Pd3Ge in Fm-3m was studied in AM05, where its calculated band gap Eg equals 0.00 eV. Within LDA, calcium peroxide in I4/mmm is found to have an average volume per atom of 11.2 A^3/atom. Pd2PtAl5 in I4/mmm was studied in optPBE-vdW, where its average volume per atom equals 15.1 A^3/atom. barium dititanate in Pnma was studied in PBEsol, where its harmonic mean of the directional hole effective masses equals 6.927 m_0. Within r2SCAN, HfAlS2 in R-3m (on the lattice of HfInS2) is found to have a Voigt-Reuss-Hill Poisson ratio ν_VRH of 0.050, a longitudinal sound velocity vl (polycrystalline) of 2.876 km/s, a transverse wave speed cT in a polycrystalline solid of 1.979 km/s and a Debye temperature ΘD from the average sound velocity of 220.8 K. Pb3CdZr5 in P63/mcm was studied in HSE06, where its DOS within ~0.4 eV of EF equals 0.587 states/eV per atom. ZnAu in P4/mmm (on the lattice of TaAu) was studied in r2SCAN, where its elastic constant C13 equals 61.77 GPa, its elastic constant C33 equals 74.58 GPa, its elastic constant C44 equals 6.39 GPa, its Voigt-Reuss-Hill Poisson ratio ν_VRH equals 0.436, its longitudinal sound velocity vl (polycrystalline) equals 2.618 km/s and its transverse wave speed cT in a polycrystalline solid equals 0.879 km/s. Within EAM (force field), Co4Ag in R-3m is found to have a B0 of 157 GPa. Within WC, chalcopyrite cadmium silicon arsenide (at 4 GPa) is found to have a calculated smallest valence-to-conduction band gap at the same k-point of 0.858 eV. When CdSiAs2 (chalcopyrite, I-42d) at ambient pressure is measured, the band gap is 1.6 eV (298 K). SrRb2F2I2 in I4/mmm was studied in OFR2, where its average electron effective mass equals 0.37 m_0. GaCuHf in Pnma (on the lattice of HfCuSi) was studied in rSCAN, where its DOS within ~0.4 eV of EF equals 0.495 states/eV per atom. LiCd2GaSe4 in I-4 was studied in MACE-MPA-0 (machine-learned potential), where its B0 equals 36 GPa. Within CHGNet 0.3.0 (machine-learned potential), Ruddlesden-Popper Zr3Ba4S10 in I4/mmm (-3% uniaxial strain along [110]) is found to have an average volume per atom of 26.7 A^3/atom. cesium uranate in Cmmm was studied in HSE06, where its a-axis lattice constant equals 9.308 Å, its lattice parameter b equals 11.31 Å, its c-axis length equals 3.573 Å, its mass per unit volume equals 5.011 g/cm^3, its average nearest-neighbour interatomic distance equals 2.299 Å and its distance from cesium to the closest atom in its first coordination shell equals 3.006 Å. In experiments on Cs2UO4 (tetragonal, I4/mmm), the density is 6.6 g/cm³ (298 K). Within r2SCAN, delta-TaN in Fm-3m is found to have an average volume per atom of 10.6 A^3/atom. Experimentally, TaN (P6/mmm) has a volume of 11.31 Å³/atom (diffraction). Within PET-OMat-S (machine-learned potential), CrWFe10 in Cm is found to have a heat of formation of 0.12 eV per atom. Pb4STe3 in R-3m (+1.5% biaxial strain in the (0001) plane) was studied in PET-MAD-S 1.6 (machine-learned potential), where its average volume per atom equals 33.2 A^3/atom. Within r²SCAN+rVV10, C6H16I2N2Pd in C2/c (at 4 GPa) is found to have an average volume per atom of 9.0 A^3/atom. Experimentally, C6H16I2N2Pd (C2/c) at ambient pressure has a volume of 10.84 Å³/atom (100 K, diffraction). Within r2SCAN, calcium zirconate in Cmcm (on the lattice of SrZrO3) is found to have an average nearest-neighbour interatomic distance of 2.194 Å and an average distance from the Ca site to the atoms in its nearest-neighbour shell of 2.715 Å. C16H8N2 in P-1 (at 2 GPa) was studied in rVV10, where its average volume per atom equals 9.1 A^3/atom. As measured, C16H8N2 (P-1) at ambient pressure has a volume of 10.40 Å³/atom (293 K, diffraction). manganese ditelluride in Cmce was studied in PBEsol+DMFT, where its largest long-lived d-shell local moment in the paramagnetic state equals 3.297 μB and its max. instantaneous d moment equals 3.496 μB. Within r2SCAN, Zn2MnCdBaAs2O2 in I4mm is found to have a DOS within ~0.2 eV of EF of 0.112 states/eV per atom, a DOS spin polarization near EF of 32.20 % and a highest spin magnetic moment among all atomic sites of 4.185 μB. Within r2SCAN, Hf2Cu2In2Se5S in Pm (+3% uniaxial strain along [100]) is found to have an average volume per atom of 24.4 A^3/atom. Within OFR2, Fe3VZr2 in R-3m (spins parallel) is found to have a magnetic moment of 0.32 μB per atom. silver aluminum sulfide in R3m was studied in r2SCAN, where its energy relative to the Ama2 phase equals -21.83 meV per atom. Within LDA, HCl3 in P21/m is found to have a calculated smallest valence-to-conduction band gap at the same k-point of 1.437 eV. Within r2SCAN, SnCd2GeAs2Sb2 in P1 is found to have a heat of formation of -0.10 eV per atom. Within r2SCAN, a freestanding sheet of tin disulfide is found to have a lowest optical-branch frequency at the BZ center (negative for an imaginary mode) of 198.7 1/cm. Within r2SCAN, ZrHfAsP in P-6m2 is found to have an average volume per atom of 19.1 A^3/atom. Lu2IrCo in P4/mmm (at 5 GPa) was studied in PBEsol, where its average Fermi velocity equals 4.499 10⁵ m/s, its DOS spin polarization near EF equals 28.47 % and its highest spin magnetic moment among all atomic sites equals 0.464 μB. 2H-NbSe2 in P63/mmc (+4.5% uniaxial strain along [1-100]) was studied in r²SCAN+SOC, where its DOS within ~0.2 eV of EF equals 0.933 states/eV per atom. SnTa2O6 in C2/c was studied in r2SCAN, where its heat of formation equals -2.77 eV per atom.